Computed values

monoclinic W₄Nb₂Ta₂B₃C (space group Cm, #8) by PET-OMat-S (machine-learned potential) → incompressibility 238 GPa
monoclinic Li₃Cs₂I₅ (space group C2/m, #12) by PET-MAD-S 1.6 (machine-learned potential) → incompressibility 12 GPa
tetragonal SnGa₄Sb₂Se (space group I-42m, #121) by PET-OMAD-S (machine-learned potential) → incompressibility 47 GPa
trigonal SnZnF₆ (space group P312, #149) by DFT (PBEsol) → incompressibility 49 GPa
Ti5SiMo2Ru4 (space group I4/mmm) by DFT (PBEsol) → incompressibility 224 GPa
CaThI2Br4 (space group C2) by PET-MAD-S 1.6+D3(BJ) (machine-learned potential) → incompressibility 13 GPa
Cu2In4SbAsTe4 (space group C222) by DFT (PBEsol) → incompressibility 50 GPa
B2 FeSi, at 12 GPa by r2SCAN meta-GGA → incompressibility 326 GPa [measured: FeSi (Pm-3m): bulk modulus 225 GPa (powder, experimental equation of state to 67 GPa)]
monoclinic IrCo₂V₃ (space group C2/m, #12) by MACE-MPA-0 (machine-learned potential) → incompressibility 214 GPa
HfSn2PtS8 (space group C2/m) by DFT (PBEsol) → incompressibility 41 GPa
trigonal Cu₂Mg₂Eu₃P₄ (space group P-3m1, #164) by HSE06 hybrid DFT → incompressibility 63 GPa
BaSc2Zn2 (space group Cmmm) by DFT (PBEsol) → incompressibility 33 GPa
hexagonal Zn₂HgS₃ (space group P6₃mc, #186) by Stillinger-Weber (force field) → incompressibility 86 GPa
monoclinic Be₂Ge₂P₃As (space group C2, #5) by DFT (PBEsol) → incompressibility 86 GPa
tetragonal ZnPdAu₂ (space group P4/mmm, #123) by DFT (PBEsol) → incompressibility 168 GPa
tetragonal LiBrF₄ (space group I-4, #82) by PET-MAD-S 1.6 (machine-learned potential) (remark: doubtful: it relaxed to a cell whose proportions differ from the given one's by over 8%) → incompressibility 19 GPa
tetragonal ZnIr₂Zr (space group P4/mmm, #123) by HSE06 hybrid DFT → incompressibility 221 GPa
monoclinic AlLaS₂ (space group P2₁/m, #11) by PET-MAD-S 1.6+D3(BJ) (machine-learned potential) → incompressibility 59 GPa
SrAg6F8 (space group R-3) by r2SCAN meta-GGA (remark: doubtful: it relaxed to a cell whose proportions differ from the given one's by over 8%) → incompressibility 61 GPa
Cd2Zn2Se3Te (space group Pm) by DFT (PBEsol) → incompressibility 53 GPa
orthorhombic Al₃Co₃VNb₂Li₃ (space group Imm2, #44) by revPBE0 → incompressibility 156 GPa
TaPtGa (space group F-43m) by PET-OMAD-S (machine-learned potential) → incompressibility 182 GPa
orthorhombic BiGa₂SbO₈ (space group Immm, #71) by MACE-MPA-0 (machine-learned potential) → incompressibility 168 GPa
rhombohedral ZnCN₂ (space group R-3m, #166) by r2SCAN+rVV10 → incompressibility 129 GPa